TiWAl2 in Pmmm | DFT-PBEsol | density 7.757 g/cm³ | mean distance to the nearest neighbour 2.700 Å | lattice constant a 2.721 Å | lattice constant b 4.111 Å | lattice constant c 5.468 Å | mean distance from the W site to its 12 nearest neighbours 2.779 Å
Li2BiSbO6 in R3 | DFT-PBEsol | electron effective mass 0.45 m_e
Pb3Ti2SnO9 in Cm, -1% uniaxial strain parallel to [001] | DFT-PBE | energy relative to the unstrained cell 0.469 meV/atom | uniaxial stress, positive in tension -0.804 GPa
PtFeNi6 in Fm-3m | PET-OMat-S (machine-learned potential) | lowest optical phonon at the zone centre (negative if imaginary) 106.7 cm⁻¹
aluminate sodalite Cd4Al6O12S, -1% uniaxial strain parallel to [111] | PET-OMat-S+D3(BJ) (machine-learned potential) | energy relative to the unstrained cell 0.464 meV/atom | uniaxial stress, positive in tension -0.965 GPa
LiCr2Te2O10 in C2/m | PBE+U | calculated gap between filled and empty bands at the mesh's k-points, which can be wider than the band gap (0 if under 0.1 eV) 0.00 eV
LiMg6GaO8 in P4/mmm, -2% uniaxial strain parallel to [110] | MS2 | hole mass (harmonic mean over directions) 1.360 m_e
RuCo2NiSi8 in C2/m, under biaxial strain of -1% in the (010) plane | revPBE | volume 14 Å³/atom
Co2Ag in I4/mcm | DFT-PBEsol | magnetic moment 1.2 μB/atom
FeOCl (iron(III) oxychloride) in P2/c, uniaxial strain ∥ [100]: -1.5%, transverse dimensions constant | HSE03 | largest spin moment on one atom 3.873 μB
ordered Cd0.4Hg0.2Zn0.4S in Cm, uniaxial strain ∥ [010]: +1%, transverse dimensions constant | DFT-PBE | energy relative to the unstrained cell 0.539 meV/atom | uniaxial stress, positive in tension 0.904 GPa
AlBN2 in Pmm2, at p = 6 GPa | DFT-r2SCAN | calculated smallest direct gap 3.481 eV
orthorhombic indium(II) sulfide, under biaxial strain of -2.25% in the (001) plane | PET-MAD-S 1.6 (machine-learned potential) (remark: doubtful: it relaxed to a cell whose proportions differ from the given one's by over 8%) | energy relative to the unstrained cell 7.764 meV/atom | mean in-plane stress, positive in tension -2.336 GPa
Bi5SbSe4Te5 in Cm, under biaxial strain of +2.4% in the (001) plane | SevenNet-l3i5+D3(BJ) (machine-learned potential) | volume 31 Å³/atom
Ba2In2O5 (barium indium oxide) in Ima2, uniaxial strain ∥ [100]: +2%, transverse dimensions constant | HSE06@PBE | calculated band gap 2.2 eV [measured: Ba2In2O5 (Ima2): optical gap 2.94 eV (at an unstated temperature, by diffuse reflectance spectroscopy, on a polycrystal)]
CuAu-type copper indium disulfide, +1% uniaxial strain parallel to [100] | DFT-r2SCAN | volume 21 Å³/atom [measured: unstrained CuInS2 (I-42d): volume 21.22 Å³/atom (diffraction)]
Ge2SiN4 in P21/m | DFT-PBE | lattice constant a 7.969 Å | lattice constant b 3.057 Å | lattice constant c 7.999 Å | density 4.493 g/cm³ | mean distance to the nearest neighbour 1.795 Å | β of the conventional cell 119.5 °
Ta5TiC6 in C2/m, under biaxial strain of +3% in the (001) plane | DFT-r2SCAN | density of states within about 0.4 eV of the Fermi level 0.318 states/eV per atom | energy relative to the unstrained cell 37.98 meV/atom | mean in-plane stress, positive in tension 17.89 GPa
Ta2NbN3 in P-62c | PET-OMat-S (machine-learned potential) | shear modulus (Hill average) 175.1 GPa | Young's modulus (Hill average) 440.3 GPa | elastic constant C11 507.1 GPa | elastic constant C12 217.0 GPa | elastic constant C13 163.9 GPa | elastic constant C33 622.9 GPa
ScSbSeTe2, sheet | DFT-PBE | calculated band gap 0.6 eV
Li4CuCoO4 in P2/m | DFT-PBE | lattice constant a 5.284 Å | lattice constant b 2.812 Å | lattice constant c 6.677 Å | density 3.723 g/cm³ | mean distance to the nearest neighbour 1.942 Å | β of the conventional cell 105.6 °
WP2 (tungsten diphosphide) in P63/mmc | DFT-PBE | lowest optical phonon at the zone centre (negative if imaginary) 72.77 cm⁻¹
In4GaAlAs6 in Cm, at p = 4 GPa | rSCAN | calculated smallest direct gap 0.750 eV
LiSbO2 in C2/c | DFT-PBEsol | formation energy -1.7 eV/atom
W3MoS7Se in P3m1 | r²SCAN+D3(BJ) | calculated smallest direct gap 1.550 eV
NaAl2NbO6 in P4mm | DFT-PBE (remark: doubtful: the gap is so narrow that the bands may be inverted) | hole mass (harmonic mean over directions) 1.476 m_e
HfSi3O8 in P2/m | GW (G₀W₀@PBE) | calculated band gap 3.9 eV
Na2MgSn in P63/mmc, biaxially strained by +3% in the (0001) plane, cell otherwise fixed | DFT-PBEsol | mean distance to the nearest neighbour 3.134 Å | shortest distance from Sn to its first shell of neighbours 2.985 Å | longest distance from Sn to its first shell of neighbours 2.985 Å
NbTiSiGe in Pmmm | PET-OMAD-S (machine-learned potential) | formation energy -0.5 eV/atom
SnPbSeTe in Pmn21 | rev-vdW-DF2 | lattice constant a 4.435 Å | lattice constant b 12.18 Å | lattice constant c 4.607 Å | density 7.105 g/cm³ | mean distance to the nearest neighbour 2.924 Å | shortest distance from Sn to its first shell of neighbours 2.774 Å
ordered ScAl0.5Ga0.5Sb2 in P3m1 | DFT-PBEsol | volume 32 Å³/atom
MgSi3 in P-6m2 | DFT-PBE | density of states within about 0.2 eV of the Fermi level 0.431 states/eV per atom